Simulation summary

According to HSE06 hybrid DFT, Se substituting for Te (site 2 of 3) in BaLaCuTe3 (space group Pnma) (4.17% Se) has a length of lattice vector a of 11.89 angstrom, a lattice parameter b of 4.541 angstrom, a unit cell dimension c of 14.92 angstrom, a ⟨dNN⟩ (dopant site, 2-fold coordination) of 2.606 angstrom and a change in cell volume per atom of -1.033 %.

At the r2SCAN meta-GGA level, Si6C (space group R3m) shows a length of lattice vector a of 3.641 angstrom and a unit cell dimension c of 63.28 angstrom.

As measured, SnSe (Fm-3m) has a = 6.02 Å (halite, 298 K). At the GGA-PBEsol level, rocksalt tin selenide shows a length of lattice vector a of 5.945 angstrom.

According to r2SCAN meta-GGA, Ni substituting for Ir in RuIr (space group I41/amd) (1 in 16) has a length of lattice vector a of 3.811 angstrom, a unit cell dimension c of 7.617 angstrom, a ⟨dNN⟩ (dopant site, 12-fold coordination) of 2.680 angstrom and a change in cell volume per atom of -0.674 %.

At the HSE06 hybrid DFT level, Cs2Ga2As2O (space group C2/m) shows a length of lattice vector a of 12.31 angstrom, a lattice parameter b of 4.123 angstrom, a unit cell dimension c of 8.597 angstrom, a density ρ of 5.024 g/cc, a mean NN distance of 2.453 angstrom and a ∠(a, c) of the conventional cell of 120.1 deg.

At the r2SCAN meta-GGA level, MgV2ZrO6 (magnesium vanadium zirconium oxide) (space group R3) shows a length of lattice vector a of 5.171 angstrom and a unit cell dimension c of 13.91 angstrom.

At the r2SCAN+D3(BJ) level, InGa3Te2Se2 (space group R3m) shows a length of lattice vector a of 3.975 angstrom and a unit cell dimension c of 50.07 angstrom.

According to r2SCAN meta-GGA, Mg2Cd3Se5 (magnesium cadmium selenide) (space group Cm) has a length of lattice vector a of 14.21 angstrom, a lattice parameter b of 4.289 angstrom and a unit cell dimension c of 10.48 angstrom.

According to GGA-PBEsol, the Fe-Pd compound FePd5 (space group Cmmm) has a length of lattice vector a of 3.829 angstrom, a lattice parameter b of 11.45 angstrom, a unit cell dimension c of 3.883 angstrom, a density ρ of 11.47 g/cc, a mean NN distance of 2.673 angstrom and a minimum distance between any two atoms of 2.666 angstrom.

According to r2SCAN meta-GGA, a Sb dopant on a Ti site in α-TiCr2 (substitution level 1/8) has a length of lattice vector a of 6.836 angstrom, a ⟨dNN⟩ (dopant site, 16-fold coordination) of 2.882 angstrom and a change in cell volume per atom of 0.567 %.

At the r2SCAN meta-GGA level, BaRuPtO6 (space group P312) shows a length of lattice vector a of 5.267 angstrom and a unit cell dimension c of 5.651 angstrom.

According to r2SCAN meta-GGA, P substituting for Ge (site 2 of 5) in Sn2Ge5 (space group P-1) (1 in 20) has a length of lattice vector a of 4.212 angstrom, a lattice parameter b of 5.905 angstrom, a unit cell dimension c of 15.14 angstrom, a ⟨dNN⟩ (dopant site, 4-fold coordination) of 2.449 angstrom and a change in cell volume per atom of 0.012 %.

According to r2SCAN meta-GGA, Hg7SeTe6 (space group Cm) has a length of lattice vector a of 7.989 angstrom, a lattice parameter b of 4.612 angstrom and a unit cell dimension c of 26.45 angstrom.

At the r2SCAN meta-GGA level, Sc5CO5 (space group C2/m) shows a length of lattice vector a of 10.04 angstrom, a lattice parameter b of 4.388 angstrom and a unit cell dimension c of 6.289 angstrom.

Measurements on MgGdAg (P-62m) find a = 7.68, c = 4.199 Å. According to GGA-PBEsol, the Mg-Gd-Ag compound MgGdAg (space group P-62m) (remark: not the ground state) has a length of lattice vector a of 7.639 angstrom, a unit cell dimension c of 4.138 angstrom, a density ρ of 6.895 g/cc, a mean NN distance of 2.925 angstrom and a minimum distance between any two atoms of 2.791 angstrom.

At the r2SCAN meta-GGA level, a Mo dopant on a Ni site in Cu3Au-type MnNi3 (x_Mo = 16.7%) (remark: doubtful) shows a length of lattice vector a of 3.610 angstrom, a ⟨dNN⟩ (dopant site, 12-fold coordination) of 2.553 angstrom and a change in cell volume per atom of 5.337 %.

At the HSE06 hybrid DFT level, a Co dopant on a Cu site (site 2 of 2) in Cu2NiSnO4 (copper nickel tin oxide) (space group P2/m) (x_Co = 6.25%) shows a length of lattice vector a of 5.369 angstrom, a lattice parameter b of 3.168 angstrom, a unit cell dimension c of 6.058 angstrom, a ⟨dNN⟩ (dopant site, 2-fold coordination) of 1.845 angstrom and a change in cell volume per atom of 0.142 %.

According to r2SCAN meta-GGA, a vanadium dopant on a Ti site in Ti-Al compound TiAl2 (space group I4_1/amd) (substitution level 1/8) has a length of lattice vector a of 3.936 angstrom, a unit cell dimension c of 24.06 angstrom, a ⟨dNN⟩ (dopant site, 12-fold coordination) of 2.795 angstrom and a change in cell volume per atom of -1.103 %.

According to r2SCAN meta-GGA, Ag substituting for Pd in HfPdCu (space group P4/nmm) (1 in 8) has a length of lattice vector a of 3.395 angstrom, a unit cell dimension c of 8.361 angstrom, a ⟨dNN⟩ (dopant site, 10-fold coordination) of 2.830 angstrom and a change in cell volume per atom of 0.526 %.

At the r2SCAN meta-GGA level, HfZr5N5 (hafnium zirconium nitride) (space group C2/m) shows a length of lattice vector a of 10.26 angstrom, a lattice parameter b of 4.589 angstrom, a unit cell dimension c of 6.456 angstrom, a density ρ of 8.129 g/cc, a mean NN distance of 2.247 angstrom and a ∠(a, c) of the conventional cell of 108.6 deg.

According to r2SCAN meta-GGA, Zr3Ni2Si4 (zirconium nickel silicide) (space group C2/m) has a length of lattice vector a of 9.682 angstrom, a lattice parameter b of 3.920 angstrom and a unit cell dimension c of 7.672 angstrom.

According to r2SCAN+D3(BJ), a Hf dopant on a Ti site in ZrTiSe3Te (space group P3m1) (substitution level 1/4) has a length of lattice vector a of 3.747 angstrom, a unit cell dimension c of 12.59 angstrom, a ⟨dNN⟩ (dopant site, 6-fold coordination) of 2.748 angstrom and a change in cell volume per atom of 1.666 %.

As measured, FeSi2 (Cmce) has a = 9.877, b = 7.814, c = 7.83 Å (beta, orthorhombic, Cmce setting, powder XRD, on the paper's own axes). At the HSE06 hybrid DFT level, iron disilicide (FeSi2) (space group Cmce) shows a length of lattice vector a of 9.779 angstrom, a lattice parameter b of 7.651 angstrom and a unit cell dimension c of 7.728 angstrom.

At the HSE06 hybrid DFT level, Ba2SrIn2As4 (barium strontium indium arsenide) (space group C2/m) shows a length of lattice vector a of 16.75 angstrom, a lattice parameter b of 4.353 angstrom, a unit cell dimension c of 7.901 angstrom, a density ρ of 5.435 g/cc, a mean NN distance of 2.850 angstrom and a ∠(a, c) of the conventional cell of 109.0 deg.

According to GGA-PBEsol, Mg5Si3 (magnesium silicide) (space group I4/mcm) has a length of lattice vector a of 6.718 angstrom and a unit cell dimension c of 13.59 angstrom.

At the r2SCAN meta-GGA level, a Fe dopant on a Co site (site 1 of 4) in Sc-Co-Sn compound Sc3Co8Sn (space group P3m1) (substitution level 1/24) shows a length of lattice vector a of 4.883 angstrom, a unit cell dimension c of 8.017 angstrom, a ⟨dNN⟩ (dopant site, 6-fold coordination) of 2.453 angstrom and a change in cell volume per atom of 0.210 %.

At the HSE06 hybrid DFT level, Cs2WO2F4 (space group C2/m) shows a length of lattice vector a of 11.16 angstrom, a lattice parameter b of 6.277 angstrom, a unit cell dimension c of 5.153 angstrom, a density ρ of 5.134 g/cc, a mean NN distance of 2.166 angstrom and a ∠(a, c) of the conventional cell of 92.40 deg.

According to HSE06 hybrid DFT, a S dopant on an O site in Rb2PdN2O4Cl2 (space group Cmce) (substitution level 1/16) has a length of lattice vector a of 15.19 angstrom, a lattice parameter b of 8.110 angstrom, a unit cell dimension c of 8.069 angstrom, a mean dopant–nearest-neighbour distance of 1.648 angstrom and a change in cell volume per atom of 3.280 %.

At the r2SCAN meta-GGA level, In2GaSbP2 (space group C2/m) shows a length of lattice vector a of 6.759 angstrom, a lattice parameter b of 12.31 angstrom, a unit cell dimension c of 3.799 angstrom, a density ρ of 6.158 g/cc, a mean NN distance of 2.692 angstrom and a mean nearest-neighbour (NN) distance of antimony for a coordination number of 6 of 2.965 angstrom.

At the r2SCAN meta-GGA level, HfZr4N5 (hafnium zirconium nitride) (space group I4/mmm) shows a length of lattice vector a of 3.232 angstrom and a unit cell dimension c of 22.88 angstrom.

At the GGA-PBEsol level, a Sn dopant on an Al site in full-Heusler TiMn2Al (substitution level 1/8) shows a length of lattice vector a of 5.902 angstrom, a ⟨dNN⟩ (dopant site, 8-fold coordination) of 2.610 angstrom and a change in cell volume per atom of 1.150 %.

At the GGA-PBEsol level, KCl2 (potassium chloride) (space group P-1) shows a length of lattice vector a of 4.333 angstrom, a lattice parameter b of 4.426 angstrom, a unit cell dimension c of 10.04 angstrom, a density ρ of 1.946 g/cc, a mean NN distance of 2.655 angstrom and a mean nearest-neighbour (NN) distance of potassium for a coordination number of 7 of 3.172 angstrom.